Computed values

| Crystal | Space group | Case | Theory | Remark | Result | expt. |
|---|---|---|---|---|---|---|
| Ba4ZnCuO6 | #12 | - | DFT (PBEsol) | - | magnetic moment 0.08 μ_B/atom | - |
| ordered La3As1.5P0.5 | #8 | +1.5% strain along [100], no Poisson relaxation | SevenNet-0 (machine-learned potential) | - | lowest optical-branch frequency at the BZ center (negative for an imaginary mode) 51.30 cm⁻¹ | - |
| Mg2ZrO4 | #12 | - | HSE06 hybrid DFT | - | formation enthalpy -3.12 eV atom⁻¹ | - |
| SrCaAuGa | R3m | - | r²SCAN+rVV10 | - | average volume per atom 32.0 Å³ per atom | - |
| SnF4 | #109 | - | DFT (PBEsol) | doubtful | average volume per atom 13.9 Å³ per atom | SnF4 (I4/mmm): volume 13.01 Å³/atom (diffraction) |
| V2Ru2Co3Pt | Fmmm | - | AM05 | - | calculated bandgap energy 0.00 eV | - |
| AgAlTe2 | I-42d | - | PBEsol+D3(BJ) | - | calculated min. direct gap 1.068 eV | band gap 2.27 eV (300 K, room-temperature measurement quoted from Tell et al.) |
| Sr5CaMg2Ag4 | #139 | - | SevenNet-l3i5 (machine-learned potential) | - | lowest optical-branch frequency at the BZ center (negative for an imaginary mode) 37.09 cm⁻¹ | - |
| Cd3Hg2SeTe4 | #160 | - | HISS | - | electron band mass 0.07 m₀ | - |
| Co5Ti | #38 | - | DFT (PBEsol) | - | magnetic moment 0.80 μ_B/atom | - |
| Zn2Ga2O5 | R3m | - | DFT (PBEsol) | - | incompressibility 175 GPa | - |
| CaSnSSe | #25 | - | r2SCAN meta-GGA | - | calculated bandgap energy 0.20 eV | - |
| RaSnCl3F3 | #1 | - | DFT (PBEsol) | - | G_VRH 8.50 GPa; Young's modulus (Voigt–Reuss–Hill average) 22.01 GPa; highest Γ-point phonon frequency of the simulation cell 491.4 cm⁻¹; polycrystalline Poisson's ratio ν (Hill average) 0.295; longitudinal sound speed in the polycrystalline material 2.590 km/s; polycrystalline shear wave velocity 1.397 km/s | - |
| Ba3Zn2As4 | #12 | with the lattice vectors of Ba3Zn2P4 | r2SCAN meta-GGA | - | electronic DOS in a window of about ±0.2 eV centered on the Fermi energy 0.079 states/eV per atom | - |
| CaBi2TiO6 | #146 | - | rev-vdW-DF2+U | - | calculated bandgap energy 2.94 eV | - |
| NbMoCN | #160 | - | HSE06 hybrid DFT | - | lowest optical-branch frequency at the BZ center (negative for an imaginary mode) 168.4 cm⁻¹ | - |